First-principles data

Within r2SCAN+rVV10, a (001) film of Ta3GeSi5 (about 13 Å thick ({0001} on the underlying hexagonal axes), with Pt for the outermost Si) is found to have a density of states within about 0.2 eV of the Fermi energy of 0.511 states/eV per atom.
Within OFR2, trigonal P$_{2}$Pt$_{2}$SrY in No. 164 is found to have a density of states within about 0.2 eV of the Fermi energy of 0.212 states/eV per atom.
rhombohedral Al$_{2}$HgO$_{6}$Sn in No. 148 was studied in SCAN+rVV10, where its harmonic mean of the directional hole effective masses equals 2.272 m_e.
The point defect Pt$_{\mathrm{Sc}}$ (q = 0) in orthorhombic PtScZn in No. 63 (36 atoms per supercell) was studied in r2SCAN, where its density of states within about 0.4 eV of the Fermi energy equals 0.469 states/eV per atom.
Within LDA, the point defect V$_{\mathrm{Mo}}$ (q = 0) (14-fold site) in tetragonal Mo$_{4}$Nb$_{3}$W in No. 123 (32 atoms per supercell) is found to have a density of states within about 0.4 eV of the Fermi energy of 0.710 states/eV per atom.
A sheet of Hf2S3Te in C2/m (2 layers) was studied in HISS+SOC, where its calculated energy band gap equals 0.71 eV.
Experimentally, RbYS2 (R-3m) has a band gap of 4.04 eV (doped, band edge in photoluminescence excitation). Within optB88-vdW, K substituting for Rb in RbYS2 in R-3m (substitution level 1/7) is found to have a calculated widest DOS gap near the Fermi level E$_{F}$ of 2.305 eV and a calculated E$_{gap}$ (HOMO-LUMO) of 2.305 eV.
Within rev-vdW-DF2, hexagonal HfIn$_{2}$Pd$_{4}$Zr in No. 187 is found to have a calculated energy band gap of 0.00 eV.
Within optB88-vdW, the (010) surface of Cu2HfS3 in P21/m (3.6 Å film) is found to have an ionization potential (IP) of 5.58 eV.
Within PBEsol, orthorhombic As$_{2}$FeHfZr$_{5}$ in No. 38 is found to have a bulk elastic modulus of 137 GPa.
Within r2SCAN, tetragonal Au$_{4}$Er in No. 87 is found to have a formation enthalpy of -0.69 eV/atom.
Within PBEsol, a cubic GaPdRuZn(110) slab in No. 216 (6.4 Å thin film) is found to have a surface energy γ of 1.83 J/m².